| Crystal | Symmetry | System | Theory | Remark | Result | expt. |
|---|---|---|---|---|---|---|
| Ga$_6$PAs$_5$ | C2 | (100) surface, 17.9 Å thick film | MS0 | doubtful: it includes the strain energy of another functional's geometry | specific surface energy 0.7 J/m^2 | - |
| ScSi$_2$TaO$_8$ | I$\bar{4}$ | neutral oxygen vacancy defect (site 1 of 2), 48 atoms per supercell | DFT-HSE06 | - | largest displacement of a host atom 0.183 Å | - |
| GeC | P3m1 | B substituting for C (site 4 of 5), 1 in 15 | DFT-r2SCAN | - | lattice constant a 3.239 Å; lattice parameter c 13.29 Å; mean distance between the dopant and its 4 nearest neighbours 2.011 Å; change in cell volume per atom 1.165 % | - |
| scandium(III) iodide | R$\bar{3}$ | nanosheet, number of layers: 2 | DFT (LDA) | - | valence band maximum below the vacuum level 6.5 eV | - |
| B2 RhAl | Pm-3m | Ru substituting for Al, 3.12% Ru | PBEsol+DMFT | - | maximum dynamically screened moment of a d shell in the paramagnetic state 0.798 μ_B; maximum equal-time d-shell moment 1.651 μ_B | - |
| Mo$_4$SSe$_4$Te$_3$ | Cm | neutral antisite sulfur on the molybdenum sublattice (next to 2 Se and 4 Te), 24-atom supercell, referenced to the pure elements | r2SCAN+rVV10 | - | defect formation enthalpy ΔH$_f$ 3.8 eV | - |
| IrCs$_3$F$_6$ | C2/m | neutral cesium vacancy defect (9-fold site), 30 atoms per supercell | DFT-r2SCAN | doubtful: differences from other cells or methods may come from unequal k-meshes, smearings or other settings | largest atomic spin magnetic moment 0.309 μ_B | - |
| Pt$_2$YSi | Pnma | (100) surface, 7.3 Å thick film | r2SCAN+SOC | - | specific surface energy 1.9 J/m^2 | - |
| Cs2Mg2Zn6As3P3 | C2 | - | r2SCAN-L | doubtful: it includes the strain energy of another functional's geometry | E$_{mix}$ (ref. CsMgZn$_3$As$_3$ and CsMgZn$_3$P$_3$, both Pmm2) 1.728 meV atom⁻¹ | - |
| potassium indium double tungstate | P$\bar{3}$m1 | neutral oxygen vacancy defect (1-fold site), 36-atom supercell, referenced to the pure elements | DFT-PBEsol | - | defect formation enthalpy ΔH$_f$ 4.9 eV | - |
| V3CoNi2Si3 | P3m1 | (11-20) surface, 7.4 Å film | DFT-r2SCAN | - | ⟨d$_{NN}$⟩ 2.252 Å; film thickness (nucleus to nucleus) 6.383 Å; shortest interatomic distance d$_{min}$ 2.106 Å | - |
| strontium aluminum niobate | Fm$\bar{3}$m | niobium-site hafnium, site fraction 1/4 | DFT-PBEsol | - | substitutional energy 0.5 eV | - |
| cadmium monoxide | Pm$\bar{3}$n | (111) surface, 5.4 Å thick film | r2SCAN+rVV10 | - | valence band maximum below the vacuum level 5.9 eV | - |
| NiHfP | P$\bar{6}$m2 | nickel-site copper, site fraction 1/12 | MS1 | - | near-Fermi-level density of states (DOS, window half-width ≈ 0.4 eV) 0.460 states/eV per atom | - |
| AlNi$_6$Mn | P4/mmm | - | DFT-r2SCAN | - | lattice constant a 5.006 Å; lattice parameter c 3.537 Å; density ρ 8.132 g/cm³; ⟨d$_{NN}$⟩ 2.496 Å; average distance from Al to its 12 nearest neighbors 2.498 Å | - |
| stannite CZGeSe | I$\bar{4}$2m | selenium-site tin, site fraction 1/16 | PET-OMAD-S (machine-learned potential) | - | substitutional energy 1.8 eV | - |
| GaAl2PAs2 | C2/m | - | DFT-r2SCAN | - | near-Fermi-level density of states (DOS, window half-width ≈ 0.4 eV) 0.365 states/eV per atom | - |
| ordered Cs$_{0.2}$Rb$_{0.8}$Br | Immm | (001) surface, 12.2 Å thick film | DFT-HSE06 | - | specific surface energy 0.2 J/m^2 | - |
| CoRb$_2$S$_2$ | Ibam | sulfur-site phosphorus, 5% P doping | DFT-r2SCAN | not the ground state | near-Fermi-level density of states (DOS, window half-width ≈ 0.4 eV) 0.098 states/eV per atom; spin polarization P close to the Fermi level -61.41 %; total magnetization of the cell 31 μ_B; largest atomic spin magnetic moment 2.497 μ_B | - |
| VTa$_2$HfC$_3$ | R3m | neutral antisite hafnium on the vanadium sublattice, 28 atoms per supercell | r2SCAN+SOC | - | near-Fermi-level density of states (DOS, window half-width ≈ 0.4 eV) 0.495 states/eV per atom | - |
| SnIn$_4$Ag$_3$ | P3m1 | neutral antisite indium on the tin sublattice, 32-atom supercell, referenced to the pure elements | r2SCAN+SOC | doubtful: it includes the strain energy of another functional's geometry | defect formation enthalpy ΔH$_f$ -0.3 eV | - |
| Sc$_2$CF$_2$ | R$\bar{3}$m | nanosheet, layer count 1 | r2SCAN+D3(BJ) | - | conduction band minimum below the vacuum level 3.7 eV | - |
| beta-magnesium molybdate | - | - | HLE17 | - | strong-absorption onset (α = 10 μm⁻¹) 3.967 eV; optical reflectivity at a wavelength of 589 nm 13.05 %; refractive index at 589 nm 2.131; k at 589 nm 0.000; refractive index at 193 nm 1.950; k at 193 nm 0.689 | refractive index = 1.82 (powder, at 589 nm, least principal value, grain immersion in white light) |
| CuAgPt$_2$Sc$_4$ | R$\bar{3}$m | neutral copper vacancy defect, 32 atoms per supercell | DFT-r2SCAN | - | average outward breathing displacement of the defect's nearest neighbours -0.030 Å; largest displacement of a host atom 0.052 Å | - |